Calculated properties

When ordered Ge0.75Si0.25O2 (space group Cmmm) is calculated with PBEsol, the net moment is 0.00 μB/atom.

We ran r2SCAN on Ta3W2Al (space group P4/mmm) and found that its shear modulus is 94 GPa and its Young's modulus is 246 GPa.

When CaGdTiTaO7 (space group Imma) is calculated with r2SCAN, the volume is 12.4 Å³/atom.

We ran r2SCAN on FeNi2 (space group I41/amd) and found that its energy of formation is -0.11 eV/atom.

We ran r2SCAN on the (0001) surface of MgSi10C10 (space group R3m) (remark: may be polar) and found that its surface energy is 1.57 J/m2.

When Ag2ZnGeTe4 (space group I-4) is calculated with r2SCAN+rVV10, the lattice thermal conductivity in its best direction at 300 K by the Boltzmann equation in r2SCAN is 1.25 W/(m K).

When BaZnP2Se6 (space group P21) is calculated with PBEsol, the density is 4.41 g/cm³ and the energy above competing phases is 55 meV/atom.

When CoMoN2 (space group P63/mmc) is calculated with r2SCAN, the volume is 9.5 Å³/atom.

We ran r2SCAN on Li2PdPt (space group P-6m2) and found that its energy of formation is -0.53 eV/atom.

When Ni4TaNb3Sb4O24 (space group P2) is calculated with r2SCAN+U, the largest atomic moment is 1.72 μB, the magnetisation is 0.00 T and the lead of parallel spins over the best other order is -4 meV per magnetic atom.

We ran a learned potential, at 300 K with vibrations, on a structure that the potential relaxed and DFT didn't on HfZr2N4 (space group Fd-3m) and found that its volume at 300 K with vibrations by a learned potential is 13.49 Å³ per atom.

We ran r2SCAN on Hf3TiNi4Ge4 (space group P-43m) and found that its bulk modulus is 157 GPa.

When the (100) surface of La4GeSe3 (space group Pm-3m) is calculated with r2SCAN+rVV10, the surface energy is 0.76 J/m2.

When Nb2V4O9 (space group P-3c1) is calculated with r2SCAN+U, the density is 5.40 g/cm³ and the energy above competing phases is 31 meV/atom.

We ran r2SCAN on CsCl-type FeCo and found that its bulk modulus is 201 GPa. In experiments on FeCo (Pm-3m), the bulk modulus is 188 GPa (300 K).

When AgTiS2 (space group P63/mmc) (start: r²SCAN) is calculated with G0W0 from r2SCAN, the lifetime of electrons at 2 eV by G0W0 is 1.8 fs, the inelastic mean free path of electrons at 2 eV by G0W0 is 0.5 nm, the lifetime of holes at 2 eV by G0W0 is 11.9 fs, the inelastic mean free path of holes at 2 eV by G0W0 is 3.9 nm and the inelastic mean free path of electrons at 5 eV by G0W0 is 0.9 nm.